Calculated properties

Crystal; Symmetry; System; Method; Remark; V/N [Å^3/atom]; observed
CaCu2O2; I41/amd; P = 15 GPa; PET-MAD-S 1.6+D3(BJ) (machine-learned potential); -; 11.2; -
BaTaO3; Pm-3m; -1% biaxial strain in the (111) plane; DFT (LDA); -; 13.1; -
Co3Ge2Se2; R-3m; +1.2% uniaxial strain along [0001]; PET-OMat-S (machine-learned potential); -; 15.2; -
KLaTi2O6; I-42m; biaxially strained by +1.6% in the (001) plane; PET-OMat-S (machine-learned potential); -; 12.4; -
IrCoNi2Si4; Pm; biaxially strained by -1.2% in the (001) plane; DFT-PBE; -; 12.6; -
Ge3ZrSn2O9; P-3m1; -; DFT-r2SCAN; -; 13.8; -
Ag3Cu3Sn2; Pm; -; PET-OMat-S (machine-learned potential); -; 17.0; -
CdZnSe2; P-4m2; -; Stillinger-Weber (force field); -; 25.1; -
Sb2Se3; Pnnm; -; PBE+D3; -; 27.5; Sb2Se3 (Pnma): volume 26.92 Å³/atom (diffraction)
Mg3PSb; P3m1; P = 6 GPa; RPBE; -; 21.7; -
Pt2Zn3; P63/mmc; -; DFT-r2SCAN; -; 17.0; -
NbWMo2S8; Cm; +2.4% axial strain in the [010] direction; GFN1-xTB (tight binding); -; 17.2; -
niobium nitride (NbN); Fm-3m; -; DFT-PBEsol; doubtful; 10.4; volume 10.57 Å³/atom (diffraction)
sulfur (S); P3221; biaxially strained by -0.75% in the (0001) plane; PBEsol+D3; -; 21.3; unstrained S (Fddd): volume 25.32 Å³/atom (diffraction)
SrNbO3; Imma; -; DFT-PBE; -; 13.3; SrNbO3 (Pnma): volume 13.07 Å³/atom (diffraction)
TiVO4; P-421m; -; DFT-PBE; -; 10.3; -
titanium orthosilicate (TiSiO4); Fmmm; -; rigid-ion Morse (force field); -; 20.8; -
TiBiFe2O6; R3; P = 3 GPa; DFT-PBEsol; not the ground state; 11.2; -
B2 ScAg; -; -; DFT-r2SCAN; -; 20.0; volume 19.86 Å³/atom (diffraction)
Cd2Zn3S4Se; R3m; P = 1 GPa; WC; -; 21.6; -
titanium dioxide (TiO2); Fd-3m; biaxially strained by +1.5% in the (001) plane; PET-OMAD-S+D3(BJ) (machine-learned potential); -; 24.0; unstrained TiO2 (P42/mnm): volume 10.41 Å³/atom (diffraction)
InTe; Pnnm; -; AM05; doubtful: it relaxed to a cell whose proportions differ from the given one's by over 8%; 30.4; InTe (Fm-3m): volume 29.22 Å³/atom (diffraction)
FeCo3Ni; Cm; -1.5% biaxial strain in the (001) plane; DFT-PBEsol; -; 10.4; -
Na2AgInP2; P-4m2; -; DFT-PBE; -; 21.8; -
Mg2GeSiO6; Cc; biaxially strained by +1.2% in the (010) plane; DFT-PBEsol; -; 10.7; -
Li2YTe2F; Cmmm; -; DFT-PBEsol; -; 26.1; -
TaAs; I41md; -; SevenNet-0 (machine-learned potential); -; 17.7; -
Ta6MnCoC8; C2/m; -; DFT-PBEsol; -; 10.1; -
CaCdAsI; Pmm2; +2% uniaxial strain along [001]; MACE-MPA-0 (machine-learned potential); -; 38.7; -
Ca2SeSO6; Pmn21; biaxially strained by +1.2% in the (001) plane; DFT-PBE; -; 14.8; -
Al4PAs3; R3m; -; PET-OMAD-S (machine-learned potential); -; 22.3; -
LiCoPO4; I-4; -; DFT-PBEsol; -; 11.8; LiCoPO4 (Pnma): volume 10.09 Å³/atom (298 K, diffraction)